First-principles data

Zr2Si in I4/mcm by r2SCAN+SOC -> formation energy -0.84 eV atom⁻¹; vs lab value: formation enthalpy = -208.5 kJ/mol (tetragonal)
AlSiO3 in P-31m by r2SCAN -> directionally averaged hole effective mass (harmonic mean) 0.852 mₑ
Au2Ag3 in Immm by EAM (force field) -> volume 16.8 Å³ per atom
cotunnite-type ZrO2 in Pnma by r2SCAN+D3(BJ) -> volume 10.0 Å³ per atom; vs lab value: ZrO2 (P21/c): volume = 11.70 Å³/atom (diffraction)
SnHgS2 in C2 by PBEsol -> lattice parameter a 6.776 Å, b-axis lattice constant 4.422 Å, length of lattice vector c 6.508 Å, mass density 6.713 g/cm³, mean nearest-neighbour (NN) spacing 2.559 Å, interaxial angle β in the conventional cell 103.4 °
CdSb2 in P-3m1 by HSE06 -> C13 30.58 GPa, C33 57.52 GPa, C44 22.52 GPa, Poisson's ratio ν_H in the Hill approximation 0.292, polycrystalline longitudinal elastic wave velocity v_l 3.083 km s⁻¹, polycrystalline shear wave velocity 1.671 km s⁻¹
CuPO4 in I-4 by WC -> volume 12.0 Å³ per atom
Y3Sb2Te in P-3m1 by PBEsol -> compression modulus 65 GPa
RuCu in P4mm by HSE12 -> volume 12.8 Å³ per atom
SnGe5 in Imm2, +4.5% biaxial strain in the (010) plane, other dimensions held by r2SCAN -> lowest q = 0 optical phonon frequency ν_opt (minus sign if imaginary) 69.32 cm⁻¹
Sc3Ni6ZnIn2 in Immm by HSE06 -> volume 14.7 Å³ per atom
AuCu5In2 in I4/mmm by MACE-MPA-0 (machine-learned potential) -> lowest q = 0 optical phonon frequency ν_opt (minus sign if imaginary) 25.80 cm⁻¹
CdZn2Se3 in P3m1, at 4.5 GPa by HSE06 -> computed direct band gap 1.984 eV
Si4C3Ge in I-42m by HSE06 -> volume 12.5 Å³ per atom
YRu2B2 in I4/mmm by r2SCAN -> C33 191.5 GPa, C44 23.46 GPa, Poisson's ratio ν_H in the Hill approximation 0.302, polycrystalline longitudinal elastic wave velocity v_l 5.398 km s⁻¹, polycrystalline shear wave velocity 2.876 km s⁻¹, Debye temperature Θ_D from the average sound velocity 390.1 K
BaAl2Se4 in Ama2 by r2SCAN -> lowest q = 0 optical phonon frequency ν_opt (minus sign if imaginary) -38.98 cm⁻¹, average ε_∞ 4.761, long-wavelength refractive index n_∞ averaged over polarisation directions 2.182